Calculated properties

DFT (PBEsol) predicts that the (11-20) surface of SrSnSe2 (R-3m) (4.4 Å film) (remark: doubtful: it includes the strain energy of another functional's geometry) has a surface energy of 0.37 J/m2.
PBE+D3(BJ) predicts that a neutral Se vacancy (site 5 of 6) in TiMoSSe3 (P3m1) (36-atom cell) has a density of states within about 0.4 eV of the Fermi level of 0.355 states/eV per atom.
DFT-LDA predicts that the point defect Si(P) in VInP2Br2 (P-6m2) (x_Si = 12.5%) has a density of states within about 0.4 eV of the Fermi level of 0.559 states/eV per atom.
PBE+D3(BJ) predicts that a sheet of 4H-CdI2 (P63mc) (2 layers) has an ionization potential of 6.26 eV.
Measurements on PdCoO2 (R-3m) find a band gap of 0 eV (delafossite, metallic, no gap). SCAN gives delafossite PdCoO2 (R-3m) a calculated band gap of 0.00 eV.
r2SCAN meta-GGA gives the S<sub>N</sub> defect (next to 5 Nb and 1 Ta) in TaNb<sub>2</sub>N<sub>3</sub> (Pmn2<sub>1</sub>) (16.7% S doping) a density of states within about 0.4 eV of the Fermi level of 0.188 states/eV per atom.
DFT-LDA predicts that a 2D form of In3TeSeS (Cm) (1-layer slab) (remark: doubtful: it includes the strain energy of another functional's geometry) has a formation energy of -0.42 eV/atom.
DFT (PBEsol) gives the neutral Se<sub>Te</sub> defect in Hg<sub>4</sub>S<sub>2</sub>TeSe (P-4m2) (cell size N<sub>atoms</sub> = 32) a mean outward shift of the defect site's first shell of neighbours of -0.114 Å and a largest shift of a host atom of 0.118 Å.
rigid-ion Morse (force field) predicts that Ruddlesden-Popper Ba<sub>2</sub>SnO<sub>4</sub>(001) (I4/mmm) (19.9 Å thick) has a surface energy of 0.62 J/m2.
PBEsol+D3 predicts that GeSi<sub>2</sub>N<sub>4</sub>(010) (P2<sub>1</sub>/m) (5.9 Å thick) has a calculated smallest direct gap of 1.628 eV.
PBE+D3(BJ) predicts that Na<sub>4</sub>Li<sub>2</sub>CdBr<sub>8</sub> (I4/mmm) (remark: doubtful: it includes the strain energy of another functional's geometry) has an energy of mixing from Na6CdBr8 and Li6CdBr8 in the Fm-3m structure of 20.15 meV/atom.
HSE06@PBE gives AgP<sub>2</sub> (P2<sub>1</sub>/c) a calculated band gap of 1.26 eV.
r2SCAN+rVV10 predicts that the (0001) surface of TaGe2 (P6222) (6.7 Å film) has a work function of 4.41 eV.
LAK predicts that InAuSb2 (R3m) has a density of states within about 0.4 eV of the Fermi level of 0.623 states/eV per atom.
PET-OMat-S (machine-learned potential) predicts that V<sub>2</sub>WC<sub>3</sub> (P-62c) has a volume of 9.7 Å³/atom.
DFT (PBEsol) predicts that the C<sub>B</sub> defect (next to 4 As) in InB<sub>2</sub>PAs<sub>2</sub> (P3m1) (site fraction 1/8) has a density of states within about 0.4 eV of the Fermi level of 0.180 states/eV per atom.
DFT (PBE) predicts that In<sub>2</sub>AlP<sub>2</sub>As(11-20) (P3m1) (6.2 Å thick) has an ionization potential of 5.32 eV.
DFT (PBE) gives Na3Pb2 (C2/m) a volume of 32.0 Å³/atom.
PET-OMat-S (machine-learned potential) gives VWCo<sub>2</sub>Si<sub>2</sub> (Pmc2<sub>1</sub>) a formation energy of -0.51 eV/atom.
rSCAN gives a neutral Al vacancy in Ga2AlP3 (P3m1) (24-atom cell) a calculated widest gap near the Fermi level of 1.699 eV and a calculated gap between filled and empty levels of 0.000 eV.
In the lab, Ga3Te2Se (alloy, C2/m) shows a band gap of 1.78 eV (nanostructure, room-temperature photoluminescence). HSE06@PBE gives Ga<sub>3</sub>Te<sub>2</sub>Se (Cm) a calculated smallest direct gap of 1.192 eV.
DFT (PBE) gives γ-MoC(11-20) (10.2 Å thick) a mean distance to the nearest neighbour of 2.139 Å, a distance between the film's outermost nuclei of 8.571 Å and a shortest distance between two atoms of 2.032 Å.
Experimentally, the (110) surface of ZnS (F-43m) has an electron affinity of 3.8 eV ((110) face, photoemission ionisation energy minus band gap). DFT (PBEsol) predicts that zinc-blende ZnS(110) (F-43m) (7.6 Å thick) has an electron affinity of 3.58 eV.
DFT (PBE) gives Cd<sub>2</sub>Zn<sub>3</sub>Se<sub>4</sub>Te(100) (Imm2) (4.2 Å thick) a surface energy of 0.20 J/m2.